We ran r2SCAN on Ag2CoBr4 in I-42m and found that its volume is 30.7 Å³/atom.
When β-lutetium disilicate (at 12 GPa) is calculated with PBEsol, the volume is 11.6 Å³/atom. Experimentally, Lu2Si2O7 (C2/m) at ambient pressure has a volume of 12.51 Å³/atom (293 K, diffraction).
We ran r2SCAN-L on Ru5Pt3 in P-6m2 and found that its volume is 14.5 Å³/atom.
We ran revTPSS on cubic Laves phase SrPd2 and found that its volume is 19.9 Å³/atom. When SrPd2 (Fd-3m) is measured, the volume is 19.77 Å³/atom (diffraction).
We ran MACE-MPA-0 (machine-learned potential) on PbSnSSe in P2/m (+0.8% biaxial strain in the (010) plane) and found that its volume is 27.9 Å³/atom.
We ran HSE06 on SrCaCd2Sn2 in P3m1 and found that its volume is 28.0 Å³/atom.
We ran r2SCAN on CdHgZn2Te2Se2 in Cm and found that its volume is 28.8 Å³/atom.
We ran PET-MAD-S 1.6 (machine-learned potential) on ZnLaPtAu in R3m and found that its volume is 21.3 Å³/atom.
We ran PBEsol on Hf3ZrTi2Au3Cu3 in Cmm2 and found that its volume is 16.9 Å³/atom.
When AgI in Fm-3m is calculated with AFQMC, the volume is 28.1 Å³/atom. Measurements on AgI (P6mm) find a volume of 34.45 Å³/atom (diffraction).
When Tl3InP2Bi2 in C2 is calculated with PBEsol, the volume is 32.5 Å³/atom.
When LiO8 in C2 is calculated with HSE06 (remark: doubtful: it relaxed to a cell whose proportions differ from the given one's by over 8%), the volume is 10.8 Å³/atom.
We ran PBEsol on Hg4SeTe3 in R3m and found that its volume is 33.0 Å³/atom.
We ran r2SCAN on LaCu4Zn2 in I4/mmm and found that its volume is 15.3 Å³/atom.
When Ba2Ag5AsSe5S in Cm is calculated with SevenNet-0 (machine-learned potential), the volume is 25.7 Å³/atom.
When SrCaGe in F-43m is calculated with LDA, the volume is 31.9 Å³/atom. When SrCaGe (Pnma) is measured, the volume is 30.77 Å³/atom (diffraction).